Crystal  Symmetry  Case  Method  Remark  Atomic volume [A^3/atom]  lab value
RuZrMo4N6  P3m1  -  SevenNet-0 (machine-learned potential)  -  10.5  -
zinc-blende gallium antimonide  F-43m  -  DFT-r2SCAN  -  28.8  -
SiO2 (silica)  P6_222  -0.75% biaxial strain parallel to (10-10)  PBE+D3(BJ)  -  13.7  unstrained SiO2 (P6222): volume 13.23 Å³/atom (diffraction)
In2AsSb  P3m1  -  DFT-PBE  -  33.0  -
NaNbSe2  P6_3/mmc  -  PET-OMAD-S (machine-learned potential)  -  20.0  volume 20.10 Å³/atom (diffraction)
Ti2MoPtSi4  Pm  -  PET-OMAD-S (machine-learned potential)  -  14.3  -
wurtzite indium phosphide  P6_3mc  +1% biaxial strain parallel to (0001)  PBE+D3(BJ)  -  26.4  unstrained InP (F-43m): volume 25.03 Å³/atom (diffraction)
rock-salt zirconium nitride  Fm-3m  -  DFT-PBEsol  doubtful  11.7  volume 11.99 Å³/atom (diffraction)